{"formula": "kesterite-type SnZnCu2S4", "case": "(001) biaxial strain, ε = +2.4%", "xc": "PET-OMAD-S (machine-learned potential)", "elastic strain energy [meV/atom]": 4.923, "average of the two in-plane principal stresses (tension taken as positive) [GPa]": 1.674}
{"formula": "Al3AgZr4", "sg": "Pmmm", "xc": "PBEsol", "remark": "without LO-TO splitting", "top zone-centre optical mode [cm-1]": 306}
{"formula": "Al2GaScN4", "sg": "P2/m", "xc": "r2SCAN", "polycrystalline shear wave velocity [km s⁻¹]": 5.922, "Debye temperature derived from elastic moduli [K]": 925.1}
{"formula": "AlGaCuTi", "sg": "Pmmm", "case": "fixed HfCuGaAl cell", "xc": "PBEsol+DMFT", "max. long-lived d moment (PM state) [Bohr magnetons]": 0.204, "largest instantaneous d-shell moment m_inst [Bohr magnetons]": 1.666, "QP mass enhancement": 1.168}
{"formula": "WPt5", "sg": "P-62m", "case": "+3% uniaxial strain along [1-100]", "xc": "HSE06", "average volume per atom [Å³/atom]": 15}
{"formula": "Zn2Ni3CoSc6", "sg": "I4mm", "case": "(001) biaxial strain, ε = +0.8%", "xc": "MACE-MPA-0 (machine-learned potential)", "remark": "without LO-TO splitting", "top zone-centre optical mode [cm-1]": 219}
{"formula": "GaAlS5", "sg": "I-4", "xc": "HSE06", "remark": "without LO-TO splitting", "top zone-centre optical mode [cm-1]": 484}
{"formula": "CoSi", "sg": "Pnma", "xc": "SevenNet-0 (machine-learned potential)", "average volume per atom [Å³/atom]": 12}
{"formula": "NiAs-type TiAs", "sg": "P63/mmc", "case": "shear strain of +1.5% between the [11-20] and [1-100] directions", "xc": "PBEsol", "density of states within about 0.2 eV of the Fermi energy [states/eV per atom]": 0.792, "average electron speed at the Fermi level [10⁵ m/s]": 3.017, "orientationally averaged unscreened plasma frequency [eV]": 3.420, "ρ × λ (directional average) [10⁻¹⁶ Ω m²]": 13.25, "elastic strain energy [meV/atom]": 0.638, "shear stress τ [GPa]": 0.807}
{"formula": "IrOsSrSe6", "sg": "P312", "xc": "HSE06", "formation energy from the elements [eV atom⁻¹]": -0.5}
{"formula": "AlSe", "sg": "R3m", "xc": "HSE06+D3(BJ)", "calculated lowest direct bandgap [eV]": 2.980}
{"formula": "Sr2AgGa", "sg": "Fm-3m", "xc": "LDA", "bulk elastic modulus [GPa]": 39}
{"formula": "Ni3Nb2Mg", "sg": "P4/mmm", "case": "(001) biaxial strain, ε = +1.6%", "xc": "PET-OMAD-S (machine-learned potential)", "remark": "without LO-TO splitting", "top zone-centre optical mode [cm-1]": 283}
{"formula": "K3F2Br", "sg": "Immm", "case": "ε = +4.5% along [100], all other strain components zero", "xc": "HSE06", "wavenumber of the lowest-lying optical phonon at the Brillouin zone centre (negative if imaginary) [cm-1]": 43.52}
{"formula": "cubic TaBiBa2O6", "sg": "Fm-3m", "xc": "HSE06", "calculated lowest direct bandgap [eV]": 3.663, "experiment": "TaBiBa2O6 (R-3): band gap = 3.2 eV (film, 40 nm, optical absorption)"}
{"formula": "Cd2AgSc", "sg": "Fm-3m", "xc": "LDA", "average volume per atom [Å³/atom]": 18}
{"formula": "Ir2PdCd3", "sg": "Cmmm", "xc": "r2SCAN+rVV10", "density of states within about 0.2 eV of the Fermi energy [states/eV per atom]": 0.478}
{"formula": "Cu4CoNb", "sg": "F-43m", "xc": "r2SCAN", "remark": "without LO-TO splitting", "top zone-centre optical mode [cm-1]": 410}
{"formula": "Bi2AuK4Rb", "sg": "R-3m", "xc": "r2SCAN", "formation energy from the elements [eV atom⁻¹]": -0.5}
{"formula": "Al2Mo3Hf2Ta", "sg": "C2", "xc": "PBEsol", "wavenumber of the lowest-lying optical phonon at the Brillouin zone centre (negative if imaginary) [cm-1]": 28.32}
{"formula": "SrCuAs", "sg": "P63/mmc", "xc": "PBEsol", "density of states within about 0.2 eV of the Fermi energy [states/eV per atom]": 0.106, "modulus of rigidity (Hill average) [GPa]": 44.99, "Young's modulus (Voigt–Reuss–Hill average) [GPa]": 109.7, "C11 [GPa]": 152.8, "C12 [GPa]": 38.74, "C13 [GPa]": 34.12}
{"formula": "SnSi2Ge3", "sg": "Cm", "case": "(001) biaxial strain, ε = -1%", "xc": "LC-ωPBE", "calculated VBM–CBM gap [eV]": 4.9}
{"formula": "CsCl2", "sg": "I4/mmm", "case": "uniaxial strain ε = -1% along [100]", "xc": "r2SCAN", "wavenumber of the lowest-lying optical phonon at the Brillouin zone centre (negative if imaginary) [cm-1]": 20.76, "direction-averaged optical dielectric constant": 2.978, "directionally averaged long-wavelength refractive index": 1.726}
{"formula": "Al4CN2O", "sg": "I-42m", "case": "under 9 GPa", "xc": "PBEsol", "remark": "without LO-TO splitting", "top zone-centre optical mode [cm-1]": 860}